Simulation summary

With r2SCAN+rVV10, we obtain for carlinite (thallium(I) sulfide) a formation energy of -0.42 eV/atom. Experiment gives Tl2S (R-3) a formation enthalpy of -97.1 kJ/mol (298 K).

Calculations on PtTe in R-3m with r2SCAN+D4 yield a formation energy of -0.38 eV/atom.

Calculations on TaCl5 (tantalum pentachloride) in C2/m, No. 12 with PBE0 yield a formation energy of -1.48 eV/atom. Experimentally, it has a formation enthalpy of -206 kcal/mol.

Calculations on Rb4Ge(P2Se6)2 in Pca21 with PBE0 yield a formation energy of -0.64 eV/atom.

Calculations on B2 IrZr with r2SCANh yield a formation energy of -0.89 eV/atom.

With LAK, we obtain for 2H-tin disulfide a formation energy of -0.42 eV/atom. In the lab, it shows a formation enthalpy of -40 kcal/mol (298 K).

With r2SCAN+D3, we obtain for HoPt2 in Fd-3m a formation energy of -1.20 eV/atom.

Calculations on Ca2AlNbO6 in P21/c with PBEsol yield a formation energy of -3.10 eV/atom.

Calculations on Cr2N (dichromium nitride) in P-31m, No. 162 with RPBE yield a formation energy of -0.28 eV/atom. In the lab, Cr2N (P-31m) shows a formation enthalpy of -25.6 kcal/mol (298 K).

Calculations on CdCl2 in R-3m with vdW-DF2 yield a formation energy of -1.29 eV/atom. In the lab, CdCl2 (R-3m) shows a formation enthalpy of -391.5 kJ/mol (298 K).

With PBE, we obtain for Be2C (beryllium carbide) in Fm-3m, No. 225 a formation energy of -0.22 eV/atom. In experiments on it, the formation enthalpy is -117.2 kJ/mol (298 K).

Calculations on Cs3Bi2Br9 (cesium bismuth bromide) in P-3m1, No. 164 with PBEsol yield a formation energy of -1.25 eV/atom.

With PET-OMat (a learned potential that was trained on PBE), at its own relaxed structure and not DFT's, we obtain for Cs2CO3 (cesium carbonate) in P21/c, No. 14 a formation energy of -1.74 eV/atom. Measurements on Cs2CO3 (P21/c) find a formation enthalpy of -1119 kJ/mol, or -1.933 eV/atom (298 K).

Calculations on C14 HfMn2 in P63/mmc with PBE0 yield a formation energy of -0.01 eV/atom. Experiment gives it a formation enthalpy of -0.2104 eV/atom (powder, high-temperature direct synthesis calorimetry).

Calculations on CsSnI3 (cesium tin iodide) in Pnma, No. 62 with r2SCAN (remark: it relaxed far from the starting structure) yield a formation energy of -1.07 eV/atom.

Calculations on β-gallium(III) oxide with r2SCAN+D3 yield a formation energy of -2.12 eV/atom. In experiments on it, the formation enthalpy is -1080 kJ/mol, or -2.24 eV/atom (298 K).

Calculations on Na2SO3 in P-3 with revPBE yield a formation energy of -1.54 eV/atom. Experiment gives Na2SO3 (P-3) a formation enthalpy of -1100.8 kJ/mol (298 K).

With BEEF-vdW, we obtain for CoS2 (cobalt disulfide) in Pa-3, No. 205 a formation energy of -0.30 eV/atom. Experimentally, CoS2 (Pa-3) has a formation enthalpy of -152.1 kJ/mol, or -0.5255 eV/atom (cubic, 298 K).

With PBE0, we obtain for BiTeCl (bismuth tellurochloride) in P63mc, No. 186 a formation energy of -0.64 eV/atom. Experiment gives BiTeCl (P63mc) a formation enthalpy of -165.2 kJ/mol (298 K, from decomposition vapour pressure data).

With vdW-DF-cx, we obtain for NbBr5 (niobium pentabromide) in P-1, No. 2 a formation energy of -0.86 eV/atom. In the lab, NbBr5 (phase not stated) shows a formation enthalpy of -556.4 kJ/mol (298 K).

Calculations on orthorhombic yttrium barium copper oxide with r2SCAN+rVV10 yield a formation energy of -2.12 eV/atom. Experimentally, Ba2YCu3O7 (Pmmm) has a formation enthalpy of -2660 kJ/mol (solution calorimetry).

Calculations on rhombohedral chromium tribromide with revPBE+D3 (remark: D3 may have made this false) yield a formation energy of -0.85 eV/atom. In the lab, it shows a formation enthalpy of -433 kJ/mol (298 K).

With LAK, we obtain for chalcopyrite copper indium diselenide a formation energy of -0.62 eV/atom. When CuInSe2 (I-42d) is measured, the formation enthalpy is -200 kJ/mol.

Calculations on In6S7 (hexaindium heptasulfide) in P21/m, No. 11 with SCAN yield a formation energy of -0.68 eV/atom.

Calculations on IrAs3 (iridium triarsenide) in Im-3, No. 204 with vdW-DF3-opt2 yield a formation energy of -0.38 eV/atom.

With r2SCAN, we obtain for Ni3Sn-type lanthanum trialuminide in P63/mmc, No. 194 a formation energy of -0.48 eV/atom. As measured, LaAl3 (P63/mmc) has a formation enthalpy of -176 kJ/mol (powder, direct calorimetry).

With HSEsol, we obtain for Rh2Y in Fd-3m, No. 227 a formation energy of -0.86 eV/atom. Experiment gives it a formation enthalpy of -196 kJ/mol, or -0.678 eV per atom (by direct-synthesis calorimetry).

With PBE+D3, we obtain for rock-salt titanium carbide a formation energy of -0.90 eV/atom. In the lab, it shows a formation enthalpy of -184.5 kJ/mol (298 K).

With r2SCAN+D4, we obtain for hexagonal WC in P-6m2 a formation energy of -0.19 eV/atom. As measured, it has a formation enthalpy of -37.7 kJ/mol (298 K).

Calculations on marcasite-type ruthenium diantimonide with r2SCAN yield a formation energy of -0.29 eV/atom. Experimentally, it has a formation enthalpy of -50.39 kJ/mol (powder, high-temperature direct synthesis calorimetry).

Calculations on cubic titanium hydride with BLYP yield a formation energy of -0.43 eV/atom. In experiments on TiH2 (Fm-3m), the formation enthalpy is -144 kJ/mol, or -0.497 eV/atom (cubic, 298 K).

With PBE, we obtain for tetragonal BiOCl in P4/nmm a formation energy of -1.26 eV/atom. Experimentally, it has a formation enthalpy of -366.9 kJ/mol (tetragonal, 298 K).